Task: estimate the HSE06 result for tetragonal HfTiZrNi4Sb4 [#82].
Answer: largest normal-mode wavenumber at the simulation cell's Brillouin-zone center 259.5 cm-1 and ΔH_mix relative to Hf2ZrNi4Sb4 (I-42m) and Ti2ZrNi4Sb4 (I-42m) 2.522 meV/atom

Task: estimate the MACE-MPA-0 (machine-learned potential) result for monoclinic ScInZn2Rh2O8 [#12].
Answer: cell volume per atom 12.1 Å^3/atom

Task: estimate the SevenNet-l3i5 (machine-learned potential) result for InGa2AlSb4 [P-42m] (+2% biaxial strain in the (001) plane).
Answer: cell volume per atom 32.1 Å^3/atom

Task: estimate the PBEsol result for tetragonal MgLiCuSnS4 [#82] (+1% biaxial strain in the (001) plane).
Answer: lowest optical phonon frequency at Γ (imaginary shown as negative) 80.48 cm-1

Q: What does OFR2 give for tetragonal BaPdSi3 [#107]?
A: The E_f is -0.52 eV/atom.

Q: What does LDA give for monoclinic NaLiK2S2 [#5]?
A: The calculated smallest valence-to-conduction band gap at the same k-point is 2.222 eV.

Q: What does LDA give for A15 Mo3Sn (-2% biaxial strain in the (001) plane)?
A: The average DOS within approximately ±0.2 eV of the Fermi level is 0.598 states/eV per atom.

Q: What does LDA give for monoclinic Ag2Al2SSe3 [#5]?
A: The cell volume per atom is 22.5 Å^3/atom.

Q: What does LDA give for tetragonal La2NiO2 [#139] (remark: doubtful: the cell's symmetry or starting geometry may have kept it from a lower structure)?
A: The average DOS within approximately ±0.2 eV of the Fermi level is 0.570 states/eV per atom and the maximum local spin moment is 0.000 Bohr magnetons.

Q: What does LDA give for MgCdHgSeTe2 [P1] (remark: doubtful: it includes the strain energy of another functional's geometry)?
A: The ΔH_mix relative to Cd2HgSeTe2 (Cm) and Mg2HgSeTe2 (Cm) is -8.197 meV/atom.

Task: estimate the PET-OMAD-S+D3(BJ) (machine-learned potential) result for rhombohedral Cd3Mg2STe4 [#160].
Answer: incompressibility 44 GPa

Task: estimate the PBEsol result for zincblende ZnSe [#216] (-1.5% uniaxial strain along [111]).
Answer: cell volume per atom 22.2 Å^3/atom
Measurements on unstrained ZnSe (F-43m) find a volume of 22.76 Å³/atom (diffraction).

Task: estimate the PBEsol result for rhombohedral La2OCl [#166].
Answer: single-crystal elastic constant C13 71.60 GPa, single-crystal elastic constant C33 107.9 GPa, single-crystal elastic constant C44 71.74 GPa, unscreened plasma energy averaged over polarisation directions 5.099 eV, Drude plasma frequency for light polarized in the basal plane 5.170 eV and Drude ħω_p (c-axis component) 4.955 eV

Task: estimate the r2SCAN result for GaAl5P5As [Cm] (remark: doubtful).
Answer: electron band mass 0.33 mₑ

Task: estimate the HSE06 result for rhombohedral InAg2Sb [#166] (remark: doubtful: it relaxed to a cell whose proportions differ from the given one's by over 8%).
Answer: cell volume per atom 22.4 Å^3/atom

Q: What does r²SCAN+D3(BJ) give for triclinic CsSiS3 [#2]?
A: The harmonic mean of the directional hole effective masses is 1.542 mₑ.

Q: What does r²SCAN+rVV10 give for trigonal NbSn2S2Se4 [#156]?
A: The cell volume per atom is 23.9 Å^3/atom.

Q: What does HSE06 give for trigonal Y3C2 [#164] (remark: doubtful: it includes the strain energy of another functional's geometry)?
A: The E_f is -0.41 eV/atom.

Task: estimate the AM05 result for RbMgInCl6 [P312] (remark: doubtful: it includes the strain energy of another functional's geometry).
Answer: E_f -1.56 eV/atom

Task: estimate the r2SCAN result for Ga4N3As [P3m1] (+3% uniaxial strain along [1-100]).
Answer: cell volume per atom 14.0 Å^3/atom

Task: estimate the optB86b-vdW result for Ge9Si [I-4].
Answer: E_f 0.01 eV/atom

Task: estimate the HSE06 result for Ti3Zn2Ga [P4/mmm] (remark: without LO-TO splitting).
Answer: ω_max(Γ) 251 cm-1

Task: estimate the r2SCAN result for orthorhombic Ti3Os [#71].
Answer: lowest optical phonon frequency at Γ (imaginary shown as negative) 152.8 cm-1

Q: What does PET-MAD-S 1.6+D3(BJ) (machine-learned potential) give for MgCdSi2As4 [I-4]?
A: The Voigt–Reuss–Hill shear modulus is 32.63 GPa, the Young's modulus (Voigt–Reuss–Hill average) is 83.75 GPa, the single-crystal elastic constant C11 is 100.2 GPa, the single-crystal elastic constant C12 is 48.39 GPa, the single-crystal elastic constant C13 is 51.75 GPa and the single-crystal elastic constant C33 is 79.04 GPa.